HSE03 predicts that CABB double perovskite has a calculated E<sub>g</sub>^dir of 3.061 eV. Experiment gives Cs2AgBiBr6 (Fm-3m) a smallest direct gap of 2.5 eV (film, optical absorption).
WC gives SrCaS2 (R-3m) (+3% biaxial strain in the (10-10) plane) a calculated E<sub>g</sub>^dir of 2.890 eV.
HSE06+D3 predicts that Al<sub>2</sub>S<sub>2</sub>ClBr (Cm) (+2.4% biaxial (010) strain at constant perpendicular cell length) has a calculated E<sub>g</sub>^dir of 4.450 eV, a strain energy per atom of 1.279 meV atom⁻¹ and a mean biaxial stress (tension positive) of 0.331 GPa.
DFT-PBEsol gives AlN (Fm-3m) (+1.2% biaxial strain in the (001) plane) a calculated E<sub>g</sub>^dir of 5.379 eV. Experimentally, AlN (F-43m) has a smallest direct gap of 5.93 eV (film, spectroscopic ellipsometry).
HISS gives Pb7S5Se2 (R3m) a calculated E<sub>g</sub>^dir of 2.275 eV.
ωB97X gives barium triselenide (P-42<sub>1</sub>m) a calculated E<sub>g</sub>^dir of 6.715 eV. When it is measured, the smallest direct gap is 1.7 eV (powder, optical absorption edge).
TPSSh predicts that MgZn5Te6 (P3m1) (+1.6% biaxial strain in the (10-10) plane) has a calculated E<sub>g</sub>^dir of 1.928 eV.
PBEsol0 gives AlInPSb (R3m) ([1-100] axis strained uniaxially by -1.2%) a calculated E<sub>g</sub>^dir of 0.725 eV.
HSE03 predicts that Al<sub>2</sub>In<sub>2</sub>N<sub>3</sub>P (Cm) ([001] axis strained uniaxially by +1%) has a calculated E<sub>g</sub>^dir of 0.334 eV, a strain energy per atom of 0.813 meV atom⁻¹ and a uniaxial tensile stress (negative in compression) of 1.776 GPa.
WC gives wurtz-stannite CdCu<sub>2</sub>SiS<sub>4</sub> ([010] axis strained uniaxially by -1.5%) a calculated E<sub>g</sub>^dir of 1.212 eV. In experiments on unstrained CdCu2SiS4 (orthorhombic, Pmn21), the band gap is 2.45 eV.
DFT-HSE06 gives Nb<sub>2</sub>LuYO<sub>8</sub> (Cm) a calculated E<sub>g</sub>^dir of 5.485 eV.
DFT-HSE06 gives hexagonal lithium iodate a calculated E<sub>g</sub>^dir of 5.329 eV.